According to DFT (PBE), CoCuAl2 in #99 has a net moment of 0.15 μB per atom.

According to DFT (PBEsol), Ce2Zn17 in #166 has a net moment of 0.08 μB per atom.

At the vdW-DF2 level, FeBr3 in R-3 (remark: not the ground state) shows a net moment of 1.24 μB per atom.

At the rev-vdW-DF2 level, MoVTe4 in #187 shows a net moment of 0.15 μB per atom.

At the PW91 level, Pt3Fe in #123 (+2.4% biaxial strain in the (001) plane) shows a net moment of 0.00 μB per atom. In experiments on unstrained Pt3Fe (disordered, Fm-3m), the saturation moment per atom is 1 μB (disordered by plastic deformation, 24.9 at.% Fe).

According to DFT (PBE), CrVSe2Te2 in #187 (+3% biaxial strain in the (0001) plane, other dimensions held) has a net moment of 0.49 μB per atom.

According to DFT (PBEsol), GaFeO3 in #148 (-4.5% uniaxial strain along [1-100], other dimensions held) has a net moment of 0.00 μB per atom. Experiment gives unstrained GaFeO3 (orthorhombic Pc2_1n, Pna21) a saturation moment per atom of 0.09 μB (ceramic, 5 K, vibrating sample magnetometry).

According to WC, an isolated sheet of CrTaS4 (remark: not the ground state) has a net moment of 0.45 μB per atom.

According to r2SCAN meta-GGA, MgCoV2O7 in #5 has a net moment of 0.00 μB per atom.

According to r2SCAN meta-GGA, CaMnSi in #129 has a net moment of 0.77 μB per atom.

At the AM05 level, TiBO3 in #167 (on the lattice of LuBO3) shows a net moment of 0.20 μB per atom.

According to DFT (PBE), TiNbCo4 in Pmma (+2.4% biaxial strain in the (010) plane) has a net moment of 0.27 μB per atom.

According to DFT (PBEsol), PdNi in #187 has a net moment of 0.58 μB per atom.

According to DFT (PBEsol), CoPtNi in #44 has a net moment of 0.94 μB per atom.

At the DFT (PBEsol) level, MnFe3Ni12 in P4/mmm shows a net moment of 1.20 μB per atom.

According to TPSS, Cr2HfTiN4 in #10 (+2.4% shear strain between [100] and [010]) (remark: doubtful) has a net moment of 0.51 μB per atom.